{"formula": "Sr2ZrTaO6", "sg": "P4/mmm", "xc": "SevenNet-0 (machine-learned potential)", "Hill shear modulus [GPa]": 71.45, "polycrystalline Young's modulus (Hill) [GPa]": 186.6, "C11 [GPa]": 317.4, "C12 [GPa]": 79.93, "C13 [GPa]": 84.11, "C33 [GPa]": 309.0}
{"formula": "Cd2ZnSe3", "sg": "I-4m2", "xc": "GGA-PBE", "Hill shear modulus [GPa]": 17.83, "polycrystalline Young's modulus (Hill) [GPa]": 47.66, "C11 [GPa]": 77.13, "C12 [GPa]": 26.09, "C13 [GPa]": 41.39}
{"formula": "delta-NbN", "xc": "MACE-MPA-0 (machine-learned potential)", "Hill shear modulus [GPa]": 63.73, "polycrystalline Young's modulus (Hill) [GPa]": 179.8, "C11 [GPa]": 635.2, "C12 [GPa]": 184.8, "C44 [GPa]": 17.09, "VRH Poisson's ratio": 0.410, "experimental value": "shear modulus = 165 GPa (Voigt average of elastic constants measured by neutron scattering), Young's modulus = 400 GPa (sound velocity), C11 = 608 GPa (295 K, neutron scattering), C12 = 134 GPa (295 K, neutron scattering), C44 = 117 GPa (295 K, neutron scattering), Poisson's ratio = 0.26 (sound velocity)"}
{"formula": "HfMoCN", "sg": "P3m1", "xc": "MACE-MPA-0 (machine-learned potential)", "Hill shear modulus [GPa]": 94.56, "polycrystalline Young's modulus (Hill) [GPa]": 252.9, "C11 [GPa]": 432.0, "C12 [GPa]": 162.8, "C13 [GPa]": 142.3, "C33 [GPa]": 585.9}
{"formula": "La2Co2I", "sg": "P-6m2", "xc": "PET-OMat-S (machine-learned potential)", "Hill shear modulus [GPa]": 24.77, "polycrystalline Young's modulus (Hill) [GPa]": 63.92, "C11 [GPa]": 93.83, "C12 [GPa]": 44.18, "C13 [GPa]": 21.49, "C33 [GPa]": 96.75}
{"formula": "SrZrS2F2", "sg": "P4mm", "xc": "SevenNet-0 (machine-learned potential)", "Hill shear modulus [GPa]": 39.17, "polycrystalline Young's modulus (Hill) [GPa]": 104.0, "C11 [GPa]": 144.1, "C12 [GPa]": 58.42, "C13 [GPa]": 83.06, "C33 [GPa]": 184.6}
{"formula": "Ag6SnBi", "sg": "Pmm2", "xc": "PET-MAD-S 1.6 (machine-learned potential)", "Hill shear modulus [GPa]": 15.95, "polycrystalline Young's modulus (Hill) [GPa]": 45.00, "VRH Poisson's ratio": 0.410, "polycrystalline P-wave velocity [km/s]": 3.197, "transverse acoustic velocity vT in polycrystalline form [km/s]": 1.247, "Debye temperature from elastic constants [K]": 155.8}
{"formula": "Li2CaMgP2O8", "sg": "P-3", "xc": "SevenNet-0 (machine-learned potential)", "Hill shear modulus [GPa]": 38.86, "polycrystalline Young's modulus (Hill) [GPa]": 101.3, "C11 [GPa]": 144.6, "C12 [GPa]": 74.02, "C13 [GPa]": 51.50, "C33 [GPa]": 134.8}
{"formula": "gamma-Si3N4", "sg": "Fd-3m", "xc": "GGA-PBE", "Hill shear modulus [GPa]": 247.8, "polycrystalline Young's modulus (Hill) [GPa]": 580.1, "C11 [GPa]": 513.5, "C12 [GPa]": 183.7, "C44 [GPa]": 325.5, "experimental value": "shear modulus = 148 GPa (γ, spinel, nanoindentation), Young's modulus = 583.8 GPa (cubic spinel (gamma), ceramic, Brillouin scattering)"}
{"formula": "BiSb3SeTe5", "sg": "R3m", "xc": "MACE-MPA-0+D3(BJ) (machine-learned potential)", "Hill shear modulus [GPa]": 18.11, "polycrystalline Young's modulus (Hill) [GPa]": 46.73, "C11 [GPa]": 69.56, "C12 [GPa]": 23.10, "C13 [GPa]": 28.21, "C33 [GPa]": 42.72}
{"formula": "Cr2HfTiN4", "sg": "P2/m", "xc": "PET-OMat-S (machine-learned potential)", "Hill shear modulus [GPa]": 149.4, "polycrystalline Young's modulus (Hill) [GPa]": 373.7, "VRH Poisson's ratio": 0.251, "polycrystalline P-wave velocity [km/s]": 7.377, "transverse acoustic velocity vT in polycrystalline form [km/s]": 4.254, "Debye temperature from elastic constants [K]": 659.0}
{"formula": "MgZn2S2Se", "sg": "P3m1", "xc": "PET-MAD-S 1.6 (machine-learned potential)", "Hill shear modulus [GPa]": 27.11, "polycrystalline Young's modulus (Hill) [GPa]": 71.28, "C11 [GPa]": 108.5, "C12 [GPa]": 44.79, "C13 [GPa]": 38.30, "C33 [GPa]": 117.2}
{"formula": "TaW3CN3", "sg": "P3m1", "xc": "PET-MAD-S 1.6 (machine-learned potential)", "Hill shear modulus [GPa]": 143.0, "polycrystalline Young's modulus (Hill) [GPa]": 371.2, "C11 [GPa]": 491.3, "C12 [GPa]": 181.1, "C13 [GPa]": 195.8, "C33 [GPa]": 660.4}
{"formula": "Nb2WCrN4", "sg": "Amm2", "xc": "PET-OMat-S (machine-learned potential)", "Hill shear modulus [GPa]": 178.9, "polycrystalline Young's modulus (Hill) [GPa]": 450.6, "VRH Poisson's ratio": 0.259, "polycrystalline P-wave velocity [km/s]": 7.545, "transverse acoustic velocity vT in polycrystalline form [km/s]": 4.301, "Debye temperature from elastic constants [K]": 655.1}
{"formula": "MgCd3Mn4O8", "sg": "P3m1", "xc": "CHGNet 0.3.0 (machine-learned potential)", "remark": "not the ground state", "Hill shear modulus [GPa]": 18.34, "polycrystalline Young's modulus (Hill) [GPa]": 50.81, "C11 [GPa]": 99.98, "C12 [GPa]": 62.84, "C13 [GPa]": 59.88, "C33 [GPa]": 99.00}
{"formula": "Na3CuBr4", "sg": "P-43m", "xc": "PW91", "Hill shear modulus [GPa]": 0.86, "polycrystalline Young's modulus (Hill) [GPa]": 2.55, "C44 [GPa]": 0.58}
{"formula": "Pt6CuAl", "sg": "P4/mmm", "xc": "MACE-MPA-0 (machine-learned potential)", "Hill shear modulus [GPa]": 75.39, "polycrystalline Young's modulus (Hill) [GPa]": 202.8, "C11 [GPa]": 276.6, "C12 [GPa]": 183.2, "C13 [GPa]": 189.1, "C33 [GPa]": 286.2}
{"formula": "wurtzite AlAs", "sg": "P63mc", "xc": "r²SCAN", "Hill shear modulus [GPa]": 44.00, "polycrystalline Young's modulus (Hill) [GPa]": 110.8, "C11 [GPa]": 141.2, "C12 [GPa]": 51.53, "C13 [GPa]": 35.47, "experimental value": "AlAs (F-43m): shear modulus = 44 GPa, Young's modulus = 116 GPa"}
{"formula": "RuNiAgAl2", "sg": "I4mm", "xc": "MACE-MPA-0 (machine-learned potential)", "Hill shear modulus [GPa]": 38.87, "polycrystalline Young's modulus (Hill) [GPa]": 103.7, "C11 [GPa]": 120.7, "C12 [GPa]": 105.3, "C13 [GPa]": 84.59, "C33 [GPa]": 149.8}
{"formula": "PtPd2RuSi4", "sg": "Pm", "xc": "SevenNet-l3i5 (machine-learned potential)", "Hill shear modulus [GPa]": 45.27, "polycrystalline Young's modulus (Hill) [GPa]": 124.8, "VRH Poisson's ratio": 0.378, "polycrystalline P-wave velocity [km/s]": 5.148, "transverse acoustic velocity vT in polycrystalline form [km/s]": 2.278, "Debye temperature from elastic constants [K]": 311.9}
{"formula": "InAuP2", "sg": "R3m", "xc": "PET-OMAD-S (machine-learned potential)", "Hill shear modulus [GPa]": 11.69, "polycrystalline Young's modulus (Hill) [GPa]": 33.46, "C11 [GPa]": 108.8, "C12 [GPa]": 70.62, "C13 [GPa]": 65.61, "C33 [GPa]": 104.1}
{"formula": "AgScO2", "sg": "P3m1", "xc": "MACE-MPA-0 (machine-learned potential)", "remark": "doubtful: the cell is unstable against strain in DFT", "Hill shear modulus [GPa]": 13.25, "polycrystalline Young's modulus (Hill) [GPa]": 37.50, "C11 [GPa]": 114.4, "C12 [GPa]": 78.48, "C13 [GPa]": 54.70, "C33 [GPa]": 82.84}
{"formula": "Mg2ZrSiO6", "sg": "R3", "xc": "SevenNet-0 (machine-learned potential)", "Hill shear modulus [GPa]": 79.49, "polycrystalline Young's modulus (Hill) [GPa]": 201.2, "C11 [GPa]": 308.9, "C12 [GPa]": 133.1, "C13 [GPa]": 67.00, "C33 [GPa]": 193.5}
{"formula": "BaSrTa2O6", "sg": "P4/mmm", "xc": "GGA-PBEsol", "Hill shear modulus [GPa]": 92.37, "polycrystalline Young's modulus (Hill) [GPa]": 239.7, "C11 [GPa]": 403.6, "C12 [GPa]": 93.29, "C13 [GPa]": 95.68, "C33 [GPa]": 400.4}
{"formula": "In2AlPAs2", "sg": "Imm2", "xc": "PET-MAD-S 1.6 (machine-learned potential)", "Hill shear modulus [GPa]": 31.71, "polycrystalline Young's modulus (Hill) [GPa]": 81.52}
{"formula": "KPdIn", "sg": "F-43m", "xc": "SevenNet-0 (machine-learned potential)", "Hill shear modulus [GPa]": 10.72, "polycrystalline Young's modulus (Hill) [GPa]": 28.86, "C11 [GPa]": 59.76, "C12 [GPa]": 17.03, "C44 [GPa]": 6.49, "VRH Poisson's ratio": 0.346}
{"formula": "KCdCl3", "sg": "Pm-3m", "xc": "PW91", "Hill shear modulus [GPa]": 12.56, "polycrystalline Young's modulus (Hill) [GPa]": 33.20, "C11 [GPa]": 56.62, "C12 [GPa]": 18.18, "C44 [GPa]": 9.39}
{"formula": "PdFe2Pt4Ni5", "sg": "Pmm2", "xc": "MACE-MPA-0 (machine-learned potential)", "Hill shear modulus [GPa]": 85.34, "polycrystalline Young's modulus (Hill) [GPa]": 225.4}
{"formula": "GeC", "sg": "R-3m", "case": "lattice parameters set to SiC values", "xc": "GGA-PBE", "Hill shear modulus [GPa]": 142.6, "polycrystalline Young's modulus (Hill) [GPa]": 360.9, "C11 [GPa]": 510.1, "C12 [GPa]": 154.2, "C13 [GPa]": 100.5, "C33 [GPa]": 579.9}
{"formula": "KAl2Ga", "sg": "F-43m", "xc": "GGA-PBEsol", "Hill shear modulus [GPa]": 6.71, "polycrystalline Young's modulus (Hill) [GPa]": 19.03, "C11 [GPa]": 57.04, "C12 [GPa]": 29.67, "C44 [GPa]": 3.98, "polycrystalline P-wave velocity [km/s]": 3.878}
{"formula": "NiCuSnBi", "sg": "P3m1", "xc": "PET-OMat-S (machine-learned potential)", "Hill shear modulus [GPa]": 35.09, "polycrystalline Young's modulus (Hill) [GPa]": 92.29, "C11 [GPa]": 125.5, "C12 [GPa]": 65.46, "C13 [GPa]": 60.07, "C33 [GPa]": 126.5}
{"formula": "SnGeS2", "sg": "Cm", "xc": "LDA", "Hill shear modulus [GPa]": 34.22, "polycrystalline Young's modulus (Hill) [GPa]": 85.08, "VRH Poisson's ratio": 0.243, "polycrystalline P-wave velocity [km/s]": 4.459, "transverse acoustic velocity vT in polycrystalline form [km/s]": 2.597, "Debye temperature from elastic constants [K]": 311.4}